In experiments on S (Fddd) at ambient pressure, the volume is 26.15 Å³/atom (293 K, diffraction).
Task: estimate the r2SCAN+D3(BJ) result for S [P21/c] (at 6 GPa).
Answer: volume 19.8 Å³/atom